MgSiN2, (110) film, about 10 Å thick (on the ordered crystal's own axes) by LDA -> computed smallest direct gap 2.894 eV
Ge1 O4 Si1 (100) [#31], 8.3 Å film by LDA -> computed smallest direct gap 1.290 eV
Cl4 N4 Sn1 Ti1 Zr2 [#42], two-dimensional structure, 3 layers by HSE06 -> computed smallest direct gap 2.400 eV
SiO2 [Pna21], (010) surface, 10.6 Å film by HSE06@PBE -> computed smallest direct gap 5.688 eV [measured: bulk SiO2 (P42/mnm): optical gap = 8.75 eV (single crystal, 290 K, optical absorption threshold)]
B1 In1 P2 (11-20) [#160], 7.3 Å film by LDA -> computed smallest direct gap 0.742 eV
Se2 Sn1 Zn1 [#160], two-dimensional structure, 1 layer by PBE0@PBE -> computed smallest direct gap 2.932 eV
Mg2SSe [P3m1], (11-20) surface, 12.5 Å film by PBE -> computed smallest direct gap 2.988 eV
LiP5 [Pna21] by HSE06 -> computed smallest direct gap 2.072 eV
B1 S4 V1 [#82] by HSE06 -> computed smallest direct gap 1.492 eV
gallium antimonide (GaSb), film, in (110) orientation,, about 9 Å thick by RPBE+D3 -> computed smallest direct gap 0.894 eV
Al1 B1 N2 (11-20) [#156], 4.3 Å film by r2SCAN+rVV10 -> computed smallest direct gap 2.418 eV
MgZnTe2 [P3m1], (11-20) surface, 6.6 Å film by HSE06@PBE -> computed smallest direct gap 3.155 eV
ZnInAlS4 [R3m], (11-20) surface, 9.9 Å film by HSE06 -> computed smallest direct gap 2.288 eV
WMoS2Se2 [Cm], sheet, 2 layers by HSE06@PBE -> computed smallest direct gap 1.864 eV [measured: WMoS2Se2 (alloy, P63/mmc): optical gap = 1.74 eV (nanostructure, UV-Vis absorbance)]
B1 silver chloride (001), 8.4 Å film by r2SCAN -> computed smallest direct gap 2.980 eV [measured: bulk AgCl (Fm-3m): smallest direct gap = 5.15 eV (single crystal, direct transition at zone centre)]
Ag1 F1 S1 Sr1 (100) [#129], 6.1 Å film by HSE06@PBE -> computed smallest direct gap 1.627 eV
In3TeSeS [Cm], sheet, 1 layer by HSE06 -> computed smallest direct gap 2.294 eV
Al3 As4 Ga3 Sb2 [#8] by PBE -> computed smallest direct gap 0.459 eV
layered hexagonal aluminum nitride (11-20), 9.9 Å film by HSE06@PBE -> computed smallest direct gap 3.222 eV [measured: AlN (F-43m): smallest direct gap = 5.93 eV (film, spectroscopic ellipsometry)]
silicon nitride (Si3N4), film, in (0001) orientation,, about 7 Å thick, with As for the outermost N by PBE+D3(BJ) -> computed smallest direct gap 1.258 eV
tetragonal strontium titanate (100) [#140], 8.2 Å film by rev-vdW-DF2 -> computed smallest direct gap 2.446 eV [measured: bulk SrTiO3 (I4/mcm): band gap = 3.2 eV (single crystal, 4.2 K, spectroscopic ellipsometry)]
Ba1 Bi1 Cl1 O2 (100) [#63], 8.7 Å film by PBE -> computed smallest direct gap 1.444 eV [measured: bulk Ba1 Bi1 Cl1 O2 (Cmcm): band gap = 3.71 eV (powder, UV-vis diffuse reflectance)]
B1 lead sulfide (001), 5.9 Å film by PBEsol -> computed smallest direct gap 1.537 eV [measured: bulk PbS (rocksalt, Fm-3m): smallest direct gap = 0.41 eV (300 K)]
alpha-Sn [Fd-3m], (110) surface, 11.6 Å film, hydrogen-capped by PW91 (remark: doubtful: the gap is so narrow that the bands may be crossed or inverted) -> computed smallest direct gap 0.031 eV [measured: bulk Sn (α, Fd-3m): band gap = 0.0 eV (300 K)]